Computed values

CdZn2Ge3As2P4 (Fdd2, no. 43) | AMSET (on r2SCAN's bands) | electron mobility in the photodiode: 2647.6 cm²/Vs | mobility μ_p of holes in the photodiode material: 634.3 cm²/Vs
Mn2GeSi (P21), (100) surface | r²SCAN | vacuum work function: 4.5 eV
Ag2S3 (Fdd2, no. 43) | HSE06 | electron complexity factor (HSE06): 2.3 | m_e* (HSE06, lightest direction): 0.45 m_0 | maximum eigenvalue of the electron effective mass tensor at the HSE06 level: 1.84 m_0 | minimum same-k energy spacing from the lowest conduction band to the next near the conduction band minimum in HSE06: 0.01 eV | assured electron complexity factor (HSE06): 2.3 | assured conduction-band density of states effective mass at the HSE06 level: 1.12 m_0
BiRh3S6 (P-31c, no. 163), temperature: 900, bands: hse06, carriers: holes, doping: 19 | AMSET without the carriers' screening of phonons (r2SCAN's bands fitted to HSE06's, with spin-orbit coupling) | p-type Seebeck coefficient S (10¹⁹ cm⁻³, 900 K, AMSET): 382 uV/K | (S²σ)_max for hole doping (AMSET, T = 900 K): 17.9 μW/(cm K²) | peak thermoelectric power factor (PF) for holes along the most favorable axis calculated with AMSET at 900 K: 19.2 μW/(cm K²) | p-type power factor anisotropy at 900 K (AMSET, best-axis peak over worst-axis value at the same doping): 1.3 | dimensionless figure of merit at 900 K, optimized over hole concentration, for an assumed phonon thermal conductivity: 1.12
BaPdO3(11-20) (P63cm, no. 185) | r²SCAN | surface energy γ: 0.6 J/m2
NaC6(001) (Immm, no. 71) | r²SCAN | vacuum work function: 2.7 eV
M'-YTaO4 (P2/c, no. 13) | PBE0 | theoretical smallest direct gap: 6.93 eV | density: 7.54 g cm⁻³; vs lab value: YTaO4 (C2/c): band gap = 5.0 eV (transmittance); YTaO4 (M' monoclinic, P2/c): density = 7.55 g/cm³ (lightly doped phosphor)
MgNiO2 (R-3m, no. 166), temperature: 300, grain: 20 | r2SCAN+U | r2SCAN+U BTE 4ph share of heat-carrying phonon scattering at room temperature: 5.9 % | MFP above which phonons contribute half of κ_L at room temperature from the Boltzmann transport equation with r²SCAN+U: 47.2 nm
Na3Ti4O8 (R-3m, no. 166) | r²SCAN (remark: the magnetic order is undecided) | largest atomic magnetic moment: 0.55 μB | spontaneous magnetization: 0.00 T | absolute value of the spin polarization at E_F: 0.00 % | energetic preference for ferromagnetism over the lowest-lying alternative ordering: -1 meV per magnetic atom
Tl2MnTeO6 (P-31c) | r²SCAN | G-modulus: 20 GPa | Young modulus: 48 GPa
ordered In0.5Al0.5N (P-4m2, no. 115), temperature: 300 | Boltzmann equation in PET-MAD, on a structure that the potential relaxed and DFT didn't | MLIP-BTE ⟨κ_lat⟩ at room temperature: 111.78 W/m-K | largest eigenvalue of the κ_l tensor at room temperature (MLIP + BTE): 127.33 W/m-K | smallest principal value of the MLIP-based BTE lattice thermal conductivity tensor at room temperature: 80.68 W/m-K | max-to-min anisotropy ratio of the phonon thermal conductivity at room temperature from BTE calculations with a machine-learned force field: 1.58 | isotopically pure mean κ_L at room temperature (MLIP, BTE): 112.86 W/m-K | MLIP-BTE average phonon linewidth normalized by frequency at room temperature: 0.30 %
V2Mn3Fe4Si3 (Imm2, no. 44) | r²SCAN | enthalpy of formation: -0.3 eV atom⁻¹
MgB2 (I41/amd, no. 141) | r²SCAN | cell volume per atom: 9 Å^3/atom; vs lab value: MgB2 (P6/mmm): volume = 9.68 Å³/atom (diffraction)
MgB2O4 (I-4, no. 82) | HSE06 | theoretical smallest direct gap: 8.87 eV
SrTiO3(010) (Ima2, no. 46) | r²SCAN | IP: 6.5 eV; vs lab value: SrTiO3 (cubic perovskite, Pm-3m): ionisation energy = 7.5 eV ((001) face, photoelectron spectroscopy)
Li2In4AlAs3Se4 (Cmc21, no. 36) | r2SCAN+rVV10 | bulk modulus B: 45 GPa
MgVSiO4 (Imma, no. 74) | r2SCAN+U | largest atomic magnetic moment: 2.14 μB | spontaneous magnetization: 0.00 T | energetic preference for ferromagnetism over the lowest-lying alternative ordering: -238 meV per magnetic atom
ScBO3 (Cmcm, no. 63) | r²SCAN | magnetization M: 0.0 μ_B/atom
Cs3RbPb2Ge2 (C2, no. 5) | r²SCAN | density: 4.79 g cm⁻³ | ΔE vs. competing phases: 23 meV atom⁻¹ | cohesive energy of the solid: 2.35 eV atom⁻¹
InAlO3 (Pnma, no. 62) | r²SCAN | magnetization M: 0.0 μ_B/atom
SrCa6Pd3O12(010) (P2/c, no. 13) | r²SCAN | surface energy γ: 1.1 J/m2
Cd2GaAsS2 (Pmn21) | r2SCAN+rVV10 | G-modulus: 24 GPa | Young modulus: 64 GPa
CrB-type YGe | G₀W₀@r2SCAN | hot-electron lifetime at 2 eV (G0W0): 6.8 fs | electron IMFP at 2 eV (G0W0): 3.9 nm | electron IMFP at 5 eV (G0W0): 0.8 nm | inelastic lifetime τ of 2 eV holes in the G0W0 approximation: 8.0 fs | hot-hole inelastic mean free path λ_h at 2 eV from one-shot GW: 2.3 nm
YCu3Sc2S6 (Pnma, no. 62) | at 0 K, the Pockels tensor | largest linear electro-optic coefficient at constant strain: 0.00 pm/V | largest clamped electro-optic figure of merit n³r/ε with ε along the field: 0.00 pm/V | constant-strain EO figure of merit n³r in the most favorable direction: 0.0 pm/V
Se2S (P21/c, no. 14), temperature: 900, bands: hse06, carriers: electrons, doping: 19 | r2SCAN's bands fitted to HSE06's (with spin-orbit coupling) | E_g used (HSE06+SOC): 2.35 eV
YAu8Sc7S16 (Pm, no. 6) | r2SCANh | enthalpy of formation: -1.4 eV atom⁻¹
Na6Pd3TeS5 (Cm, no. 8) | HSE06 with spin-orbit coupling | energy gap E_g from the HSE06 hybrid functional with spin–orbit interaction: 0.77 eV | HSE06 spin splitting at the valence band maximum: 261 meV | coefficient of the k-linear term in the valence-band-edge spin splitting calculated with HSE06: 1.68 eV Å | Rashba contribution to the spin texture at the valence band edge (HSE06): 50 % | fraction of the valence-band-edge spin texture along a single axis (HSE06): 100 % | overall single-axis fraction of the VBM spin texture (HSE06): 100 %
LiSrSb (Pnma), (013) surface | r2SCAN+rVV10 | surface energy γ: 0.8 J/m2
V2Mo(110) (I4/mmm, no. 139) | r²SCAN | surface energy γ: 2.7 J/m2
Mo3N4 (P63/m, no. 176) | r²SCAN | cell volume per atom: 12 Å^3/atom
Ti3Sn (Cmcm), (221) surface | r²SCAN | vacuum work function: 4.0 eV
Sc3MgZr4VTc15 (P3m1) | GGA-PBEsol | enthalpy of formation: -0.3 eV atom⁻¹